r²SCAN+rVV10 gives the (103) face of Sn2Se3 (Pnma, no. 62) an E_surf of 0.27 J m-2.
r2SCAN meta-GGA predicts that Sc3C2O (P-3m1, no. 164) has a magnetization M of 0.00 μ_B/atom.
Boltzmann equation in r²SCAN+rVV10 gives LuSc5Au6Sb8 (I-4, no. 82) (temperature: 300) an average κL at room temperature (BTE, r2SCAN) of 1.09 W m-1 K-1, a lattice thermal conductivity along the least conductive direction at room temperature (BTE, r2SCAN) of 1.08 W m-1 K-1, a ratio of maximum to minimum directional lattice thermal conductivity at room temperature from the Boltzmann transport equation with the r2SCAN functional of 1.01, a ⟨Γ/ω⟩ (phonon BTE, r2SCAN, 300 K) of 2.00 % and a Wigner coherence term as a fraction of the total lattice thermal conductivity at room temperature (r2SCAN, Boltzmann transport) of 13.00 %.
r²SCAN, from the Fermi surface predicts that Ta2In2CS2 (R-3m) has a mean intraband plasma frequency of 5.84 eV.
Boltzmann equation in r²SCAN+rVV10 gives YBiTe3 (R-3m, no. 166) (temperature: 300) an average κL at room temperature (BTE, r2SCAN) of 1.94 W m-1 K-1, a ⟨Γ/ω⟩ (phonon BTE, r2SCAN, 300 K) of 1.76 % and a Wigner coherence term as a fraction of the total lattice thermal conductivity at room temperature (r2SCAN, Boltzmann transport) of 6.20 %.
PBEsol, from the optical spectrum gives Sc3S4 (Cmmm) (wavelength: 1064, thickness: 10) a conduction-electron plasma energy of 3.82 eV.
r2SCAN meta-GGA gives ordered ScSe0.5S0.5 (R-3m, no. 166) a calculated bandgap of 0.00 eV.
strained cells' stresses (r²SCAN) predicts that CaLa2CeN4 (C2/m, no. 12) (temperature: 600, bands: hse06, carriers: electrons, doping: 19) has a P-wave modulus (AMSET input) of 207 GPa.
r2SCAN meta-GGA predicts that the (12-1) face of GdBiFe2O6 (P21/m, no. 11) has an E_surf of 1.03 J m-2.
r2SCAN meta-GGA predicts that SiSe2 (I-42d) has an average volume per atom of 26.4 A^3/atom. When SiSe2 (Ibam) is measured, the volume is 28.25 Å³/atom (diffraction).
HSE06 hybrid DFT gives defect chalcopyrite HgIn2Te4 a calculated minimum direct band gap of 1.30 eV. In experiments on it, the band gap is 0.86 eV (defect chalcopyrite (uncertain), 298 K).
r2SCAN meta-GGA predicts that Mg3Sn (Pm-3m, no. 221) has a volumetric mass density of 3.60 g/cm3, an energy relative to competing phases of 51 meV per atom, a cohesive energy of 2.24 eV per atom and an electronic density of states at the Fermi level N(EF) of 0.34 per eV per atom.
r²SCAN+U gives KNiO2 (I-42d, no. 122) an average volume per atom of 14.8 A^3/atom.
Boltzmann equation in PET-MAD, on a structure that the potential relaxed and DFT didn't, with Ga's mass set to 27 predicts that ordered Ga0.75Al1.25O3 (Cm, no. 8) (temperature: 300, mass of: Ga, mass: 27.0) has a relative coherence contribution to the lattice thermal conductivity at room temperature (BTE, machine-learned potential, mass of one element modified) of 2.92 %, a relative contribution of four-phonon processes to the scattering of heat-carrying modes at room temperature, from the Boltzmann transport equation with a machine-learned potential and one element's atomic mass modified of 3.8 %, a mean free path above which phonons carry half of the heat at room temperature (Boltzmann transport equation, machine-learned potential, altered mass for one element) of 39.8 nm, an a-axis lattice thermal conductivity at room temperature (BTE, machine-learned potential, atomic mass of one element modified) of 15.75 W m-1 K-1, a lattice thermal conductivity along the b axis at room temperature from the Boltzmann transport equation using a machine-learning potential with the atomic mass of one element changed of 32.88 W m-1 K-1 and a c-axis κL at room temperature (MLIP, phonon BTE, one element's mass modified) of 20.13 W m-1 K-1.
r²SCAN+rVV10 gives Sr4Dy4AgCu2AuTe6Se6 (Pm, no. 6) an energy relative to competing phases of 5 meV per atom.
r²SCAN+rVV10 gives AgGeSbO5 (Pna21, no. 33) a formation enthalpy of -1.40 eV per atom.
r²SCANh predicts that LiGaAl3P3S2 (Cmc21) has a formation enthalpy of -0.99 eV per atom.
r2SCAN meta-GGA predicts that NaMg7Fe4H24 (P-43m, no. 215) (remark: the magnetic order is undecided) has a maximum on-site magnetic moment of 0.23 μ_B, a magnetization of 0.00 T, an absolute spin polarisation at the Fermi level of 0.00 % and a lowest energy among non-FM spin configurations, referenced to FM of 0.0 meV per magnetic atom.
HSE06 hybrid DFT gives ordered K0.5Li5.5BP3O8 (Imm2, no. 44) a calculated bandgap of 1.18 eV.
strained cells' stresses (r²SCAN) gives ordered ZnSb1.5As0.5 (P21/c, no. 14) (temperature: 600, bands: hse06, carriers: holes, doping: 19) a P-wave modulus (AMSET input) of 82 GPa.
r2SCAN meta-GGA gives SiTe2 (I-42d, no. 122) an average volume per atom of 34.6 A^3/atom.
r²SCAN+rVV10 gives the (211) face of CdSnAsP (I212121, no. 24) an E_surf of 0.77 J m-2.
r²SCAN+rVV10 gives ordered CsW1.5Mo1.5Se1.5S1.5 (P-6, no. 174) an average volume per atom of 24.5 A^3/atom.
r2SCAN meta-GGA gives the (010) face of Ba2LuTaS6 (P21/c, no. 14) an E_surf of 0.57 J m-2.